Compound; Space group; System; Theory; Remark; Result; observed
(001) monoclinic Ca2 F8 Rh1 surface; #12; 8.5 Å film; HSE06; -; electron affinity 5.5 eV; -
trigonal Ca2 N2 Sr1; #164; -; r2SCAN; -; "calculated widest gap near the Fermi level 2.125 eV; calculated gap between filled and empty levels 2.125 eV"; -
monoclinic Al4 Ga3 N7; #12; neutral missing Ga atom (site 2 of 2), 42-atom cell; BEEF-vdW; doubtful: the moment doesn't fit the electron count, so bands are partly filled on this k-mesh; "net spin moment of the cell 2.168 μB; largest spin moment on one atom 0.152 μB"; -
(001) monoclinic Fe1 Ni6 Pt2 surface; #12; 21.6 Å film; EAM (force field); -; surface energy 3.2 J/m²; -
(100) tetragonal silver chloride surface; #136; 3.5 Å film; PBEsol+D3(BJ); -; ionization potential 5.5 eV; AgCl (Fm-3m): ionisation energy 6 eV (photoemission threshold)
hexagonal Ni5 Sc1; #191; -; r2SCAN; -; volume 13 Å³ per atom; volume 12.34 Å³/atom (diffraction)
monoclinic K2 Sc1 Te4 Y1; #10; I incorporated on the Te sublattice (next to 3 K, 1 Sc and 2 Y), 1 in 16; SCAN+rVV10; doubtful: it includes the strain energy of another functional's geometry; substitution energy 0.2 eV; -
tetragonal Mo4 V3; #139; -; PBEsol; without LO-TO splitting; highest zone-center phonon frequency 312 cm⁻¹; -
orthorhombic As1 Ba1 Bi1 Ca1 Cd1; #36; -; PBEsol; -; formation energy -0.9 eV per atom; -
monoclinic Al1 Ga6 N7; #8; neutral N self-interstitial, 28-atom cell; PBEsol; doubtful; calculated widest gap near the Fermi level 0.509 eV; -
cubic Mo1 Rh1 Ta1 Ti1; #216; Cr incorporated on the Mo sublattice, 1 in 8; HSE06; doubtful: it includes the strain energy of another functional's geometry; substitution energy 1.3 eV; -
triclinic Hf3 N8 Nb2 V2 Zr1; #1; -; SOGGA; -; volume 11 Å³ per atom; -